DFT results

Ru2NbAl (space group Fm-3m) by r2SCAN => formation energy -0.75 eV atom⁻¹
Cr₃Ge (space group Pm3̄n) by PBEsol => formation energy -0.17 eV atom⁻¹
IOSc (space group C2/m) by r2SCAN+D4 => formation energy -2.84 eV atom⁻¹
L12 ScAl3 (space group Pm-3m) by r2SCAN => formation energy -0.48 eV atom⁻¹ [observed: formation enthalpy = -174 kJ/mol (L12 ordered cubic, 300 K)]
CsI₃Pb (space group Cmcm) by r2SCAN+rVV10 => formation energy -1.18 eV atom⁻¹ [observed: CsI3Pb (Pnma): formation enthalpy = -538.9 kJ/mol (solution calorimetry in DMSO)]